Calculated properties

formula, symmetry, system, theory, remark, result, expt.
Sr2SiCO6, "R32, rhombohedral", -, SevenNet-l3i5+D3(BJ) (machine-learned potential), without LO-TO splitting, highest optical phonon frequency at Γ 1344 cm^-1, -
Ru, -, -, DFT (PBEsol), -, DOS within ~0.2 eV of EF 0.789 states/eV per atom; polycrystalline shear modulus in the Voigt-Reuss-Hill approximation 221.0 GPa; Young's modulus (Voigt–Reuss–Hill average) 547.5 GPa; elastic constant C11 635.0 GPa; elastic constant C12 198.9 GPa; elastic constant C13 189.9 GPa, "shear modulus 170 GPa (hcp, 298 K, annealed), Young's modulus 414 GPa (static), C11 576.3 GPa, C12 187.8 GPa (hcp, single crystal, 298 K), C13 168.2 GPa (hcp, single crystal, 298 K)"
ordered PtS1.4Se0.6, "P3m1, trigonal", "P3m1-ordered, unlike-pair fraction 10%", r2SCAN+rVV10, doubtful: it includes the strain energy of another functional's geometry, ΔE relative to the P3m1 ordered structure (20% unlike pairs) -0.676 meV/atom, -
ordered CuTe0.5Se0.5, "P-6m2, hexagonal", -, revTPSS, doubtful: it includes the strain energy of another functional's geometry, E_form 0.0 eV/atom, -
IrRhCo2, "R-3m, rhombohedral", shear strain of +2.25% between the [0001] and [1-100] directions, vdW-DF2, -, magnetic moment per atom 1.2 Bohr magnetons per atom, -
C15 TaV2, Fd-3m, "+1.5% uniaxial strain along [001], other dimensions held", DFT (PBE), -, avg. NN distance rNN 2.672 Å; smallest first-neighbour distance of tantalum 2.965 Å; longest Ta–neighbour distance in the first coordination sphere 3.108 Å, -
Mg4TiSiO8, "F-43m, cubic", -, r2SCAN meta-GGA, -, elastic constant C44 110.0 GPa; Poisson's ratio (Voigt–Reuss–Hill average) 0.260; vL (polycrystal) 9.274 km/s; shear sound speed (polycrystalline) 5.279 km/s; elastic-constant Debye temperature TD 812.2 K, -
SiO2, P6222, "+3% biaxial strain in the (0001) plane, other dimensions held", DFT (PBEsol), -, electron effective mass m* 0.51 m_e, "SiO2 (amorphous): electron mass 0.5 m_e (film, tunnelling effective mass, thermally grown thin oxide, Fowler-Nordheim tunnelling)"